Calculated properties

Pb2Sn2SbP2 (R-3m) by r2SCAN+rVV10 → net magnetic moment μ 0.00 μ_B/atom
LiH2SeI (P2_1, No. 4) by DFT-HSE06 → calculated energy band gap 4.81 eV
Hf8Ti2FeSb5 (I422, No. 97) by DFT-r2SCAN (remark: the magnetic order is undecided) → largest atomic magnetic moment 2.51 μ_B, μ_0M_s 0.08 T, Fermi-level spin polarization magnitude 20 %, E(lowest non-FM order) − E(FM) 1 meV per magnetic atom
CdAlAsSe (R3m, No. 160) by r2SCAN+rVV10, harmonic → lowest zone-centre optical mode frequency calculated with r2SCAN (negative if imaginary) 49 cm-1, r2SCAN wavenumber of the highest optical mode at Γ excluding the non-analytical term 394 cm-1, min. cell-doubling phonon freq. (r2SCAN, imaginary as negative) 4 cm-1, largest-magnitude imaginary frequency in the r2SCAN phonon spectrum (shown as negative, 0 if none) 0 cm-1, r²SCAN maximum phonon frequency ω_max 398 cm-1, average phonon frequency (r2SCAN) 160 cm-1
W3Fe3C (Fd-3m, No. 227) by revTPSS → net magnetic moment μ 0.00 μ_B/atom
Zr3O (P6322) by DFT-r2SCAN → elongation of the Wulff shape 1.06, equilibrium morphology flatness 1, Wulff-averaged surface energy 1.82 J/m², energy of formation of a 5 nm nanocrystal -1.256 eV atom⁻¹, ECS sphericity 0.95
TaS3 (C2/m, No. 12) by DFT-r2SCAN → cell volume per atom 20.5 Å³/atom [observed: volume = 19.46 Å³/atom (293 K, diffraction)]
Bi3SbTe6 (R-3m), interstitial S by the study of a defect (r2SCAN+rVV10, against HSE06's band edges) → formation energy of the defect with the Fermi level at mid-gap, under growth conditions that favour it 1.56 eV, interstitial E_f at E_F = E_g/2 (elemental chemical potential) 1.22 eV
Y5Mo2O12 (C2, No. 5) by r2SCAN+U → largest atomic magnetic moment 0.71 μ_B, μ_0M_s 0.05 T, E(lowest non-FM order) − E(FM) 116 meV per magnetic atom
Zr3Pt4(01-12) surface (R-3, No. 148) by DFT-r2SCAN → γ_surf 1.81 J/m²
YGeO (P4/nmm, No. 129) by DFT-r2SCAN → formation energy from the elements -2.33 eV atom⁻¹
Ca3Pd4As4(411) surface (Immm, No. 71) by DFT-r2SCAN → γ_surf 0.87 J/m²
Ga2Ti2O7 (P21/c) by DFT-r2SCAN → cell volume per atom 12.5 Å³/atom
Ta3GaC2 (P6_3/mmc, No. 194) by DFT-HSE06 → calculated energy band gap 0.00 eV
Zr2TiO6 (P21/c) by DFT-r2SCAN → bulk elastic modulus 138 GPa
Y8C3O2 (C2/m), (310) surface by DFT (LDA) → work function 2.86 eV